Simulation summary

Calculations on Na₂CN₂ (sodium carbodiimide) in C2/m, #12 with HSE06 yield a cell volume per atom of 13.1 Å^3/atom.
Calculations on HgPb₃Se₂Te₂ in Cmmm, #65 (+1.2% biaxial strain parallel to (010)) with GFN1-xTB (tight binding) yield a cell volume per atom of 28.1 Å^3/atom.
Calculations on Si₂CGe in C2/m, #12 with MS1 (remark: doubtful: a label or description may not fit the structure that was computed) yield a cell volume per atom of 16.3 Å^3/atom.
With PBEsol, we obtain for chalcopyrite cadmium silicon diarsenide (uniaxially strained by +1% along [001]) a cell volume per atom of 23.8 Å^3/atom.
With r2SCAN, we obtain for thortveitite-type scandium pyrosilicate a cell volume per atom of 11.6 Å^3/atom. In experiments on it, the volume is 11.47 Å³/atom (diffraction).
With MACE-MPA-0 (machine-learned potential), we obtain for Pd₂NiSi₄ in C2/m, #12 (uniaxially strained by -1.6% along [100]) a cell volume per atom of 14.9 Å^3/atom.
Calculations on chalcopyrite silver aluminium diselenide in I4̄2d, #122 (-1% biaxial strain parallel to (001)) with AM05 yield a cell volume per atom of 24.1 Å^3/atom. In the lab, unstrained AgAlSe2 (I-42d) shows a volume of 23.83 Å³/atom (diffraction).
With SevenNet-l3i5 (machine-learned potential), we obtain for RhBiSe in P2₁3, #198 a cell volume per atom of 21.7 Å^3/atom.
With PBEsol, we obtain for FePtNi₃ in Cmcm, #63 a cell volume per atom of 11.6 Å^3/atom.
Calculations on hcp copper in P6₃/mmc, #194 with WC yield a cell volume per atom of 11.5 Å^3/atom. In experiments on Cu (Fm-3m), the volume is 11.81 Å³/atom (diffraction).
Calculations on CsCl-type germanium(II) telluride with PBEsol yield a cell volume per atom of 23.2 Å^3/atom. In the lab, GeTe (Fm-3m) shows a volume of 26.81 Å³/atom (diffraction).
Calculations on alpha-cristobalite GeO2 in P41212 with rev-vdW-DF2 yield a cell volume per atom of 14.4 Å^3/atom. In the lab, GeO2 (P42/mnm) shows a volume of 9.21 Å³/atom (diffraction).
Calculations on LuF₃ (lutetium(III) fluoride) in P6₃/m, #176 with HSEsol yield a cell volume per atom of 12.4 Å^3/atom.
With MS2, we obtain for NaCaP in F4̄3m, #216 a cell volume per atom of 25.6 Å^3/atom.
With LDA, we obtain for BaAg₂GeS₄ in I222, #23 a cell volume per atom of 22.2 Å^3/atom. As measured, BaAg2GeS4 (I-42m) has a volume of 23.36 Å³/atom (diffraction).
With TM, we obtain for double perovskite La₂ZnPtO₆ a cell volume per atom of 12.6 Å^3/atom.
Calculations on Ti2V2Si2C in Cm (at 3 GPa) with PBEsol yield a cell volume per atom of 12.8 Å^3/atom.
With r2SCAN, we obtain for CaPdIn₄ in Cmcm, #63 a cell volume per atom of 23.7 Å^3/atom.
With r2SCAN, we obtain for Nb3Ru6AlAg2 in Immm a cell volume per atom of 15.1 Å^3/atom.
Calculations on C₂H₈N₂ in P2₁/c, #14 (P = 4 GPa) with r2SCAN+D3(BJ) yield a cell volume per atom of 5.8 Å^3/atom. Experimentally, C2H8N2 (P21/c) at ambient pressure has a volume of 6.70 Å³/atom (296 K, diffraction).
With r2SCAN, we obtain for Mn3Cr5Fe3Si5 in R3m (+3% biaxial strain in the (0001) plane) (remark: doubtful) a cell volume per atom of 12.6 Å^3/atom.
Calculations on Cd3Zn4S5Se2 in R3m with PBEsol yield a cell volume per atom of 22.4 Å^3/atom.
Calculations on La₆BiSbSe₆ in Cm, #8 with PBEsol yield a cell volume per atom of 35.1 Å^3/atom.
With PBEsol, we obtain for Cd₃MgS₂Se₂ in R3̄m, #166 a cell volume per atom of 20.6 Å^3/atom.
With r2SCAN, we obtain for beta-Ga2O3 in C2/m a cell volume per atom of 10.6 Å^3/atom. In the lab, it shows a volume of 10.44 Å³/atom (273 K, diffraction).
Calculations on Sb₂STe₂ in P2/m, #10 with r2SCAN+D4 yield a cell volume per atom of 30.2 Å^3/atom.
Calculations on HfTiNi2Ge4 in P4mm with PBEsol yield a cell volume per atom of 14.8 Å^3/atom.
Calculations on Ir₃CuAl₄ in I4/mmm, #139 (I4/mmm configuration, 50% heteroatomic pairs) with PBEsol yield a cell volume per atom of 13.3 Å^3/atom.
With r2SCAN, we obtain for In₂Ga₂P₃As in Pm, #6 (-0.75% biaxial strain parallel to (001)) a cell volume per atom of 23.3 Å^3/atom.
Calculations on RbCuZnS2 in Cmme with PET-OMAD-S (machine-learned potential) yield a cell volume per atom of 22.4 Å^3/atom.
With TM, we obtain for CaO (burnt lime) (uniaxially strained by +2.4% along [110]) a cell volume per atom of 14.1 Å^3/atom. As measured, unstrained CaO (Fm-3m) has a volume of 13.97 Å³/atom (293 K, diffraction).
Calculations on CdMgTiSe₄ in I4̄, #82 with PBEsol yield a cell volume per atom of 26.5 Å^3/atom.